rock-salt yttrium monosulfide [Fm-3m, cubic] was studied in vdW-DF3-opt1, where its bulk modulus equals 103 GPa. Experimentally, it has a bulk modulus of 93 GPa (powder, high-pressure energy-dispersive XRD). Within PET-OMat-S (machine-learned potential), trigonal Sn4MoC5 [P3m1, trigonal] is found to have a bulk modulus of 132 GPa. trigonal Ga3Se2S [P3m1, trigonal] (under 3 GPa) was studied in r2SCAN+D3(BJ), where its bulk modulus equals 56 GPa. Within MEAM (force field), orthorhombic Ni2Fe2Mn3 [Imm2, orthorhombic] is found to have a bulk modulus of 157 GPa. rhombohedral NbCr3Cu2S8 [R-3m, rhombohedral] was studied in GGA-PBEsol, where its bulk modulus equals 98 GPa. tetragonal Cu3IrSc4 [P4/mmm, tetragonal] was studied in MACE-MPA-0 (machine-learned potential), where its bulk modulus equals 95 GPa. rhombohedral Ga4InNAs4 [R3m, rhombohedral] was studied in PET-MAD-S 1.6 (machine-learned potential), where its bulk modulus equals 72 GPa. Within SevenNet-0 (machine-learned potential), orthorhombic AlPtCoTi [Pmma, orthorhombic] is found to have a bulk modulus of 170 GPa. NbWIrCu [Pmm2] was studied in GGA-PBEsol, where its bulk modulus equals 269 GPa. Within SevenNet-l3i5 (machine-learned potential), monoclinic MoLa4SbSe2 [P2/m, monoclinic] is found to have a bulk modulus of 49 GPa. hexagonal Ga3Ag2Sr [P6/mmm, hexagonal] was studied in PET-OMat-S (machine-learned potential), where its bulk modulus equals 57 GPa. Within GGA-PBEsol, orthorhombic SiGe2 [C222_1, orthorhombic] is found to have a bulk modulus of 66 GPa. rhombohedral Au2Ta2C [R-3m, rhombohedral] was studied in GGA-PBEsol, where its bulk modulus equals 211 GPa. Within PET-OMat-S (machine-learned potential), rhombohedral Al2Ga5As3Sb4 [R3m, rhombohedral] is found to have a bulk modulus of 51 GPa. Within EAM (force field), orthorhombic Co3PdPt [Imm2, orthorhombic] is found to have a bulk modulus of 206 GPa. Within GGA-PBEsol, Nb2Rh2GaBi [I-42d] is found to have a bulk modulus of 165 GPa. Within r²SCAN, hexagonal PbY2C [P6_3/mmc, hexagonal] is found to have a bulk modulus of 80 GPa. hexagonal Bi2SnZr6 [P-62m, hexagonal] was studied in GGA-PBEsol, where its bulk modulus equals 112 GPa. tetragonal AlInRh2Fe2Ti2 [P-4m2, tetragonal] was studied in HSE, where its bulk modulus equals 204 GPa. Within PET-OMat-S (machine-learned potential), monoclinic NiPt5Co4 [P2/m, monoclinic] is found to have a bulk modulus of 164 GPa. Within optB88-vdW, cubic TaAs (tantalum arsenide) [Fm-3m, cubic] is found to have a bulk modulus of 151 GPa. Within GGA-PBEsol, tetragonal AgTiSi2 [P4/nmm, tetragonal] is found to have a bulk modulus of 135 GPa. Within GGA-PBEsol, tetragonal CdAl2O4 (cadmium aluminate) [P-42m, tetragonal] is found to have a bulk modulus of 109 GPa. Within PET-OMAD-S (machine-learned potential), AuAgC4N4 [P2/c] (remark: doubtful: it relaxed to a cell whose proportions differ from the given one's by over 8%) is found to have a bulk modulus of 20 GPa. orthorhombic Hg3CdSTe3 [Amm2, orthorhombic] was studied in MACE-MPA-0 (machine-learned potential), where its bulk modulus equals 36 GPa. hexagonal Mo3Ta4 [P6/mmm, hexagonal] was studied in r²SCAN, where its bulk modulus equals 226 GPa. Within rVV10, trigonal Pt2VSSe5 [P3m1, trigonal] (lattice fixed to that of TaPt2SSe5) is found to have a bulk modulus of 35 GPa. Within HSE, tetragonal GaAsS4 [I-4, tetragonal] is found to have a bulk modulus of 21 GPa. Within GGA-PBEsol, hexagonal Pd2ZrAg [P6_3/mmc, hexagonal] is found to have a bulk modulus of 157 GPa. Within r2SCAN+D3(BJ), monoclinic C4H6S4 [P2_1/c, monoclinic] is found to have a bulk modulus of 12 GPa. Zr2RuNiBi2 [I-42d] was studied in SevenNet-0 (machine-learned potential), where its bulk modulus equals 114 GPa. Al3Y3AgCuZn [P-6] was studied in PET-OMat-S (machine-learned potential), where its bulk modulus equals 76 GPa.